Simulation summary

r²SCAN+SOC predicts that orthorhombic SrIn4AgPd2 [No. 71] has a D(E) averaged from about 0.2 eV below to about 0.2 eV above E_F of 0.369 states/eV per atom.
optB88-vdW predicts that cubic Co4Si3Ge5 [No. 215] (remark: doubtful: it includes the strain energy of another functional's geometry) has an energy of mixing ΔE_mix (reference states: CoSi2 and CoGe2, both in space group Fm-3m) of 44.19 meV/atom.
PET-OMat-S (machine-learned potential) gives B8 AlAs (+2% uniaxial strain along [0001]) a volume per atom of 18.9 A^3/atom. Measurements on unstrained AlAs (F-43m) find a volume of 22.67 Å³/atom (diffraction).
r2SCAN predicts that Mn2SnS4 [Cmmm] (+2.25% shear strain between [010] and [100]) has a min. optical phonon freq. at Γ (imag. as negative) of 74.54 1/cm.
MS2 gives trigonal Co2Zn2Si [No. 164] a volume per atom of 12.5 A^3/atom.
AM05 predicts that trigonal SrNi2As2 [No. 164] has a D(E) averaged from about 0.2 eV below to about 0.2 eV above E_F of 0.607 states/eV per atom.
r2SCAN gives Ba2SrPbSe4 [P2/m] (+2.25% biaxial strain in the (001) plane) a min. optical phonon freq. at Γ (imag. as negative) of 18.40 1/cm, a mean clamped-ion dielectric constant of 5.955 and a zero-frequency electronic refractive index (directional average) of 2.440.
r2SCAN predicts that wurtzite CdO [No. 186] (+4.5% biaxial strain in the (10-10) plane, other dimensions held) has a min. optical phonon freq. at Γ (imag. as negative) of 63.21 1/cm.
PBEsol+DMFT predicts that Hf2CoN [Cmcm] (-1.6% uniaxial strain along [010]) has a largest lasting magnetic moment of any d shell in the paramagnetic regime of 0.303 μB, a maximum short-time (τ = 0) d-shell moment of 1.450 μB and a ratio of the quasiparticle effective mass to the band mass of 1.332.
evGW0@r²SCAN predicts that orthorhombic InAl4As4Sb [No. 44] has a computed band gap of 1.76 eV.
WC predicts that cubic KLiSeO4 [No. 216] has an electron effective mass m* of 0.70 m₀.
r²SCAN+SOC predicts that orthorhombic BaSnZnSb2 [No. 36] (at 3 GPa) has a D(E) averaged from about 0.2 eV below to about 0.2 eV above E_F of 0.116 states/eV per atom.
PBEsol gives orthorhombic SrNaN [No. 63] a min. optical phonon freq. at Γ (imag. as negative) of -109.0 1/cm.
SevenNet-0 (machine-learned potential) predicts that Zr2CoGe [P21/m] has a formation energy from the elements of -0.62 eV atom⁻¹.
PET-MAD-S 1.6 (machine-learned potential) gives cubic Mg4LaY [No. 216] a volume per atom of 27.1 A^3/atom.
HSE06 gives MnCo3Ga4 [P4/mmm] (remark: doubtful) a min. optical phonon freq. at Γ (imag. as negative) of 67.28 1/cm.
PET-OMAD-S+D3(BJ) (machine-learned potential) gives triclinic Mg4Cd2Te3S3 [No. 1] a B_0 of 49 GPa.
r2SCAN predicts that triclinic Sr8Pt2PdAu [No. 2] has a volume per atom of 40.2 A^3/atom.
PBEsol predicts that tetragonal Cs2TlVSe4 [No. 121] (at 1 GPa) has a volume per atom of 32.3 A^3/atom.
LDA predicts that orthorhombic Mg3HfZr2Ir3Al3 [No. 44] (remark: doubtful: it includes the strain energy of another functional's geometry) has a formation energy from the elements of -0.65 eV atom⁻¹.
mBJ predicts that orthorhombic InGa2P3 [No. 36] (+1.2% biaxial strain in the (100) plane) has a computed smallest valence-to-conduction band gap at the same k-point of 2.016 eV.
r²SCAN+D3(BJ) gives monoclinic BiRhI6 [No. 5] a volume per atom of 38.8 A^3/atom.
r2SCAN gives full-Heusler Co2FeAl (+0.75% uniaxial strain along [111]) a D(E) averaged from about 0.2 eV below to about 0.2 eV above E_F of 0.293 states/eV per atom, a mean Fermi speed of 5.835 10⁵ m/s, a spin polarisation in the vicinity of the Fermi level of 28.18 %, a max. atomic spin moment m_s of 2.949 μB, an energy relative to the unstrained structure of 0.731 meV/atom and an axial stress under uniaxial loading (tensile positive) of 2.725 GPa. Measurements on CoFe0.5Al0.5 (Pm-3m) find an ordered moment of 2.68 μB (film, 10 nm, for Fe, 300 K, XMCD sum rules).
r2SCAN predicts that PtCoO2 delafossite (at 5 GPa) has a volumetric strain of -1.850 %.